Calculated properties

When TaMoW2 (Fm-3m, No. 225) (on the lattice of TaNbW2) is calculated with mBEEF, the computed band gap is 0.0 eV.
When ZnHgTi2O6 (R3, No. 146) (-1.2% uniaxial strain along [0001]) is calculated with HSE06, the computed smallest direct gap is 4.117 eV.
We ran MS-B86bl on MgAuAgIn (F-43m, No. 216) (on the lattice of MgIrAgIn) and found that its density of states within about 0.2 eV of the Fermi level is 0.203 states/eV per atom and its mean Fermi velocity is 14.03 10⁵ m/s.
We ran HSE06 on Ag2LiAsTeSe3 (P1, No. 1) and found that its volume is 27 Å³ per atom.
When BaAgIBr2 (C2/m, No. 12) is calculated with vdW-DF3-opt2 (remark: doubtful: it includes the strain energy of another functional's geometry), the energy of mixing from BaAgI3 and BaAgBr3 in the C2/m structure is 15.51 meV/atom.
We ran PBEsol on Na2PbGeSe4 (Cm, No. 8) (+2.25% biaxial strain in the (010) plane) and found that its energy relative to the unstrained cell is 2.458 meV/atom and its mean in-plane stress, positive in tension is 0.717 GPa.
We ran PET-OMAD-S (machine-learned potential) on MgHfGa2 (P4/mmm, No. 123) and found that its volume is 17 Å³ per atom.
When GeSiC (Imm2) (+3% uniaxial strain along [100], other dimensions held) is calculated with GFN1-xTB (tight binding), the lowest optical phonon at the zone centre (negative if imaginary) is 101.8 cm⁻¹.
We ran PBEsol on FeCoNi3 (Cm, No. 8) and found that its density of states within about 0.4 eV of the Fermi level is 1.154 states/eV per atom, its spin polarisation near the Fermi level is -52.92 % and its largest spin moment on one atom is 2.444 μB.
We ran r2SCAN on ZrSi2 (Cmcm) (-1.5% uniaxial strain along [100]) and found that its lattice constant a is 3.633 Å, its lattice constant b is 14.94 Å, its lattice constant c is 3.679 Å, its density is 4.904 g/cm³, its mean distance to the nearest neighbour is 2.562 Å and its shortest distance from Si to its first shell of neighbours is 2.388 Å. When ZrSi2 (Cmcm) is measured, a = 3.698, b = 14.761, c = 3.665 Å (X-ray powder diffraction, on the paper's own axes). When unstrained ZrSi2 (orthorhombic, Cmcm) is measured, the density is 4880 kg/m³, or 4.88 g/cm³.
When CsVN2 (Fd-3m, No. 227) is calculated with PBEsol+SOC, the energy of formation is -0.9 eV per atom.
When CsKH4N2 (Pm) is calculated with rMS-RPBEl (remark: doubtful), the hole mass (harmonic mean over directions) is 1.972 m_e.
We ran r²SCAN+rVV10 on Pb2ZnO2Br2 (C2/m, No. 12) and found that its mean distance from Br to its 2 nearest neighbours is 2.842 Å.
We ran PET-OMat-S (machine-learned potential) on Na2CdGeSe4 (I-42m, No. 121) and found that its volume is 25 Å³ per atom.
When FeSeS (Pmn2_1, No. 31) (+2.25% shear strain between [010] and [001]) is calculated with RS-DDH, the computed band gap is 1.2 eV.
When CdHg3ZnSe5 (R3m) is calculated with PET-OMat-S (machine-learned potential), the volume is 29 Å³ per atom.